When Zn3PbHg2S6 in P1 is calculated with PBEsol (remark: doubtful), the mean electronic dielectric constant ε_∞ is 7.561 and the directionally averaged long-wavelength refractive index is 2.750.
We ran HSE06 on Fe7Pd9 in I4/mmm (biaxial ε_∥ = -0.5%, (110) plane) (remark: not the ground state) and found that its electronic density of states near the Fermi level (within about 0.4 eV) is 0.196 states/eV per atom, its spin polarization ratio near the Fermi energy is 9.43 % and its largest local magnetic moment (spin contribution) is 3.543 Bohr magnetons.
When SrMgZn2In2 in P-3m1 is calculated with r2SCAN, the ρ_calc is 5.516 g/cm^3, the avg. NN distance r_NN is 2.875 angstrom, the cell parameter a is 4.628 angstrom, the unit-cell edge length c is 7.665 angstrom and the mean distance d_avg of the 7 nearest atoms from the Zn site is 2.920 angstrom.
When γ′-trinickel aluminide is calculated with HSE03, the incompressibility is 178 GPa. As measured, it has a bulk modulus of 173.9 GPa (single crystal).